Computed values

Ba2AlTaO6 in Fm-3m; DFT (PBE); elastic Debye temperature: 499.4 K
GeSnO2 in Imma; AM05; mean electron mass: 0.37 electron masses
barium scandium tantalum oxide (Ba2ScTaO6) in Amm2; DFT (PBE) (remark: doubtful); mean electron mass: 0.74 electron masses
wurtzite ZnTe in P63mc; DFT (PBE) (remark: doubtful); static permittivity: 11.6 [measured: ZnTe (zincblende, F-43m): static permittivity 10.3]
scandium gallium aluminum nitride (ScGaAl4N6) in Cm; PET-OMat-S (machine-learned potential); energy of formation: -1.32 eV per atom
gamma′-Fe3NiN; revTPSS; density of states at the Fermi level: 0.792 states/eV per atom; spin polarisation near the Fermi level: -64.49 %; largest spin moment on one atom: 2.407 μB
2H-NbSe2; rVV10; bulk modulus: 46 GPa [measured: bulk modulus 41 GPa]
Se in P3121; HSE06@PBE; calculated band gap: 1.01 eV [measured: band gap 1.89 eV (300 K)]
Hf3ZrCN3 in I4mm; DFT (r2SCAN) (remark: doubtful: it includes the strain energy of another functional's geometry); energy of formation: -1.83 eV per atom
W2PtAl5 in P4/mmm; DFT (PBE); volume: 15.3 Å³ per atom
wurtzite InAs in P63mc; DFT (PBE); elastic constant C44: 20.69 GPa; Poisson's ratio (Hill average): 0.285; Vickers hardness (empirical estimate): 3.753 GPa; longitudinal speed of sound in a polycrystal: 3.927 km/s; transverse speed of sound in a polycrystal: 2.154 km/s; elastic Debye temperature: 231.6 K [measured: InAs (F-43m): Poisson's ratio 0.28 (polycrystal), Knoop hardness 381 kgf/mm², or 3.74 GPa (300 K), longitudinal speed of sound 4.28 km/s, transverse speed of sound 2.35 km/s; InAs (sphalerite, F-43m): Debye temperature 249 K (0 K)]
Hf4Si3Ge in P2/m; DFT (PBEsol); volume: 17.5 Å³ per atom
CaCl2-type CaBr2, +1% [010] uniaxial strain, lateral dimensions fixed; GLLB-SC; calculated band gap: 8.23 eV
O3-NaCrO2; DFT (PBEsol) (remark: not the ground state); volume: 10.1 Å³ per atom
ordered Zr0.25Ti0.75O2 in P2/m, under biaxial strain of +1.5% in the (100) plane; DFT (PBE); longest distance from O to its first shell of neighbours: 2.144 Å; strain normal to the (100) plane: -1.812 %
zinc-blende ScN in F-43m, at 4.5 GPa; DFT (PBE); static permittivity: 13.0 [measured: ScN (Fm-3m): static permittivity 29.5 (film, spectroscopic ellipsometry)]